When In3As2Sb [P63mc] is calculated with PBEsol (remark: without LO-TO splitting), the highest optical phonon frequency at Γ is 210 1/cm.

We ran PBEsol on ordered AlP0.75As0.25 [I-42m] (uniaxial [001] strain of +2.4%) (remark: without LO-TO splitting) and found that its highest optical phonon frequency at Γ is 426 1/cm.

When Ag2CuSnS4 (silver copper tin sulfide) [I-4] is calculated with HSE06 (remark: without LO-TO splitting), the highest optical phonon frequency at Γ is 340 1/cm.

We ran PBEsol on rutile MgF2 [P42/mnm] (+3% [001]/[110] shear strain) (remark: without LO-TO splitting) and found that its highest optical phonon frequency at Γ is 507 1/cm. Experimentally, unstrained MgF2 (rutile, P42/mnm) has a highest zone-centre phonon of 511.2 cm⁻¹ (single crystal, 300 K, Raman spectroscopy).

We ran PBEsol on C49 HfSi2 (remark: without LO-TO splitting) and found that its highest optical phonon frequency at Γ is 446 1/cm.

We ran Stillinger-Weber (force field) on ordered Cd0.6Hg0.4Se [I-4m2] (uniaxial [100] strain of -1%) (remark: without LO-TO splitting) and found that its highest optical phonon frequency at Γ is 256 1/cm.

When FeNi2Te4 (iron nickel telluride) [C2/m] ((001) biaxial strain, ε = +3%) is calculated with r2SCAN (remark: without LO-TO splitting), the highest optical phonon frequency at Γ is 200 1/cm.

When Rb2SeF6 [Fm-3m] is calculated with PBEsol (remark: without LO-TO splitting), the highest optical phonon frequency at Γ is 527 1/cm.

When AlPS4 [I-4] ((001) biaxial strain, ε = +1%) is calculated with r2SCAN (remark: without LO-TO splitting), the highest optical phonon frequency at Γ is 546 1/cm.

When SnPbGe4S2Te4 [Cm] ((001) biaxial strain, ε = -1.5%) is calculated with HSE06 (remark: without LO-TO splitting), the highest optical phonon frequency at Γ is 222 1/cm.

We ran PBEsol on K2LiGaF6 (potassium lithium gallium fluoride) [Fm-3m] (remark: without LO-TO splitting) and found that its highest optical phonon frequency at Γ is 526 1/cm.

We ran PBEsol on Mg2SnPbPAs3 [P1] (remark: without LO-TO splitting) and found that its highest optical phonon frequency at Γ is 335 1/cm.